Calculated properties

According to DFT (r2SCAN), Rh2In2Sb (space group P-3m1) has a volume of 19.3 Å³/atom. At the DFT (r2SCAN) level, B2 Rh5 Sc2 Te1 (space group P4/mbm) shows a volume of 14.0 Å³/atom. According to DFT (r2SCAN), the (001) facet of Bi2 La1 Ni1 (space group P4/nmm) (spin-unpolarized) has an E_surf of 0.73 J m⁻². At the DFT (r2SCAN) level, Si: the Si(001) surface with 1 O, 1 Si and 1 H added, structure 2b08fc shows an energy relative to the starting structure of -2.20 eV. According to DFT (r2SCAN), Ca1 Cu2 Ni3 (space group P6/mmm) has a formation energy from the elements of -0.09 eV/atom. According to r²SCAN+rVV10, Cs1 Ge1 Pt1 Rb1 (space group Ama2) has a formation energy from the elements of -0.24 eV/atom. At the DFT-PBEsol level, Cu4 Si4 Zr3 (space group Immm) shows a calculated energy band gap of 0.00 eV. According to DFT (r2SCAN), the (001) facet of Ni1 Si2 Tb1 (space group Cmcm) (spin-unpolarized) has an electron work function of 4.13 eV. At the DFT code (r²SCAN) level, SnS grown in a hydrogen ambient (10^−2.5 bar, 700 °C, anion share 1) with Na at a doping level of 10^18 cm⁻³ and given a post-growth anneal at 275 °C (remark: hydrogen from H2 or its compound with the anion, whichever gives it the lower chemical potential; in holes, at the solubility limit) shows a log10 doping limit (cm⁻³) of 20.74. At the DFT (r2SCAN) level, the (100) facet of Ca4 Cu3 Si3 (space group P2_1/m) shows an electron work function of 2.50 eV. According to RPBE, the (100) facet of P2 Pr1 Rh2 (space group P4/nmm) has an adsorption energy of atomic hydrogen at the GGA-RPBE level of -0.36 eV, a RPBE-calculated adsorption energy E_ads for CH3 of 0.67 eV and a ΔE_H* − ΔE_CH3* from RPBE of -1.04 eV. At the VASP (PBE) with frozen cores level, W deformed by −0.6% (glide) and +1% (normal) (remark: counted from the easy core) shows a hard-core energy of 145 meV per b. According to r²SCAN+rVV10, against HSE06's band edges, the H interstitial (H_i) in As2 S2 Te1 (space group P2_1/c) has a donor level below the CBM of 0.78 eV, an interstitial hydrogen acceptor energy E_A − E_V of 1.24 eV and an energy separation between the deepest defect level and the nearest band edge of 0.78 eV. According to DFT-PBEsol, an isolated Mg atom in bulk Al subjected to +0.4 GPa at 230 °C (remark: positive pressure is hydrostatic tension) has a solute–vacancy exchange barrier of 0.434 eV, a lattice relaxation volume of the solute of 4.80 Å3 and an attempt frequency (ν*) of 5.43 THz. According to hybrid DFT (HSE06), MgAl2SiO6 (space group R3) has a calculated energy band gap of 7.78 eV. According to DFT (r2SCAN), Cu1 La1 Pb2 Pt1 (space group P4/nmm) has a density of 11.37 g/cm³, an energy relative to competing phases of 105 meV/atom, an E_coh of 4.33 eV/atom and a density of states at the Fermi energy of 0.36 per eV per atom. At the DFT (r2SCAN) level, Ir2 Sc1 Si2 (space group I4/mmm) shows a density of 10.33 g/cm³, an energy relative to competing phases of -4 meV/atom, an E_coh of 6.58 eV/atom and a density of states at the Fermi energy of 0.38 per eV per atom. At the DFT (r2SCAN) level, Mg5 Nd1 Ni1 (space group Cmcm) shows a volume of 21.9 Å³/atom. When it is measured, the volume is 22.02 Å³/atom (293 K, diffraction). According to r²SCAN+rVV10, Ba1 Cu2 S1 Se1 (space group Pnma) has a density of 6.21 g/cm³, an energy relative to competing phases of -9 meV/atom and an E_coh of 4.37 eV/atom. According to r²SCAN+rVV10, the (041) facet of Ca2 In1 N1 (space group Cmcm) has an electron work function of 3.11 eV. At the DFT (r2SCAN) level, La6O8(O2) (space group P-1) shows a formation energy from the elements of -3.46 eV/atom. According to DFT (r2SCAN), KBaFe2O6 (space group R-3m) has a formation energy from the elements of -1.88 eV/atom. According to r²SCAN+rVV10, Cl3 Tl1 Zn1 (space group Pnma) has a density of 5.30 g/cm³, an energy relative to competing phases of 7 meV/atom and an E_coh of 2.95 eV/atom. At the DFT (r2SCAN) level, the (10-11) facet of Ac1 B2 Ir3 (space group P6/mmm) shows an E_surf of 1.18 J m⁻².